{"compound": "MgSiSe3", "space_group": "R-3", "method": "r²SCAN", "static dielectric constant": 16.5}
{"compound": "Al6PAs5", "space_group": "C222", "method": "GFN1-xTB (tight binding)", "elastic Debye temperature [K]": 339.3}
{"compound": "Zr5Mo", "space_group": "C2/m", "method": "r²SCAN+SOC", "volume [Å³ per atom]": 21.8}
{"compound": "Y3Ru2Pt", "space_group": "P4/mmm", "system": "on the lattice of Y3Ru2Ni", "method": "r²SCAN+rVV10", "density of states within about 0.2 eV of the Fermi level [states/eV per atom]": 0.353}
{"compound": "NaTlO", "space_group": "R-3m", "method": "MACE-MPA-0+D3(BJ) (machine-learned potential)", "volume [Å³ per atom]": 18.7}
{"compound": "Ge2Sn2S3Se", "space_group": "Pm", "method": "PBEsol", "bulk modulus [GPa]": 47}
{"compound": "Pb4CdSTe4", "space_group": "R-3m", "system": "+1.6% biaxial strain in the (0001) plane, other dimensions held", "method": "r²SCAN", "energy relative to the unstrained cell [meV/atom]": 5.178, "mean in-plane stress, positive in tension [GPa]": 1.580}
{"compound": "ferroelectric orthorhombic hafnium oxide", "method": "GLLB-SC", "theoretical smallest direct gap [eV]": 7.771, "experiment": "HfO2 (monoclinic, P21/c): smallest direct gap = 5.61 eV (powder, 300 K, diffuse reflectance)"}
{"compound": "NiAs-type SnCu", "space_group": "P63/mmc", "system": "+2% equibiaxial strain in (0001)", "method": "r²SCAN", "density of states within about 0.2 eV of the Fermi level [states/eV per atom]": 0.321, "mean Fermi velocity [10⁵ m/s]": 12.04, "mean in-plane stress, positive in tension [GPa]": 3.334}
{"compound": "CuAg2C3N3S3", "space_group": "Cm", "method": "r²SCAN", "lowest optical phonon at the zone centre (negative if imaginary) [cm⁻¹]": 31.82, "mean electronic relative permittivity": 3.741, "long-wavelength refractive index (mean over directions)": 1.934}
{"compound": "BaHfSe3", "space_group": "R-3c", "method": "PBEsol", "volume [Å³ per atom]": 27.2}
{"compound": "AuC2N3", "space_group": "Cmcm", "system": "-1.2% equibiaxial strain in (001)", "method": "HSE06+D3", "remark": "without LO-TO splitting", "highest zone-center phonon [cm⁻¹]": 2525}